When Pd2AuAgSn4 (P-3m1) (+1.5% uniaxial strain along [0001]) is calculated with DFT-PBEsol, the near-Fermi-level density of states (DOS, window half-width ≈ 0.2 eV) is 0.357 states/eV per atom and the uniaxial stress (tension positive) is 1.329 GPa.

Measurements on unstrained ZrP2O6H2 (P-3m1) find a volume of 12.89 Å³/atom (diffraction). When ZrP$_{2}$O$_{6}$H$_{2}$ (P$\bar{3}$m1, No. 164) (under biaxial strain of +1.6% in the (0001) plane) is calculated with HSE06+D3, the volume per atom is 13.0 Å^3/atom.

We ran MACE-MPA-0 (machine-learned potential) on Ti$_{2}$VW$_{3}$ (P4/mmm, No. 123) and found that its volume per atom is 15.5 Å^3/atom.

When Sn$_{4}$O$_{4}$TeS$_{3}$ (I4mm, No. 107) is calculated with HSE06+D3(BJ), the theoretical band-gap energy is 0.00 eV.

We ran DFT-PBEsol on CrAl (P4/nmm, No. 129) and found that its C$_{13}$ is 119.2 GPa, its C$_{33}$ is 216.1 GPa, its C$_{44}$ is 140.9 GPa, its isotropic Poisson ratio (VRH) is 0.234, its speed of sound (longitudinal, polycrystalline) is 7.779 km s⁻¹ and its isotropic aggregate V$_{S}$ is 4.585 km s⁻¹.

We ran DFT-r2SCAN on Pt$_{5}$Cu$_{7}$ (Cmmm, No. 65) (constrained to the Ni$_{5}$Cu$_{7}$ lattice) and found that its bulk elastic modulus is 496 GPa.

In experiments on MgZn3O4 (alloy, P63mc), the band gap is 3.83 eV (film, optical absorption). When MgZn3O4 (Pm) (+1.5% uniaxial strain along [001]) is calculated with HSE06@PBE, the theoretical minimum direct energy gap is 3.088 eV.

When tetragonal dimolybdenum boride (I4/mcm, No. 140) (ε$_{biax}$ = +1% in the (001) plane, all other strains zero) is calculated with DFT-r2SCAN, the average nearest-neighbor distance is 2.389 angstrom, the shortest Mo nearest-neighbour distance is 2.395 angstrom and the d$_{max}$ from Mo to its first coordination shell is 3.044 angstrom.

When Ag$_{2}$HfWO$_{6}$ (R3, No. 146) is calculated with DFT-PBEsol, the optical constant k at λ = 589 nm is 0.045 and the index of refraction n for 193 nm light is 1.944.

When Ga6P2AsSb3 (P3m1) (-1% biaxial strain in the (0001) plane) is calculated with DFT-r2SCAN, the ε$_{⊥}$ (normal to the (0001) plane) is 0.429 %.

As measured, unstrained MoGe2 (Pnma) has a volume of 15.65 Å³/atom (diffraction). We ran DFT-PBEsol on MoGe$_{2}$ (molybdenum digermanide) (P6$_{2}$22, No. 180) (under biaxial strain of +0.75% in the (0001) plane) and found that its volume per atom is 15.0 Å^3/atom.

When GdCuIn (P-62m) is calculated with PBEsol+SOC, the magnetization M is 2.38 μB/atom.

When Ag$_{6}$BiPS$_{6}$ (R3, No. 146) is calculated with DFT-PBEsol, the volume per atom is 21.0 Å^3/atom.

When MoSe2 (2H, P63/mmc) is measured, the refractive index is 3.26 (at 400 nm, Kramers-Kronig reflectivity). We ran mTASK on MoSe2 (P-6m2) and found that its optical absorption threshold at 10 per micron is 1.890 eV, its 589 nm reflectivity is 35.12 %, its index of refraction n for 589 nm light is 3.802, its optical constant k at λ = 589 nm is 0.618, its index of refraction n for 193 nm light is 1.754 and its optical constant k at λ = 193 nm is 2.222.

When C$_{10}$H$_{12}$N$_{2}$ (P2$_{1}$/c, No. 14) (at p = 1 GPa) is calculated with PBEsol+D3(BJ), the electron band mass is 1.38 m₀.

When MgLi$_{2}$SiTe$_{4}$ (I$\bar{4}$2m, No. 121) is calculated with DFT-HSE06, the theoretical band-gap energy is 2.29 eV.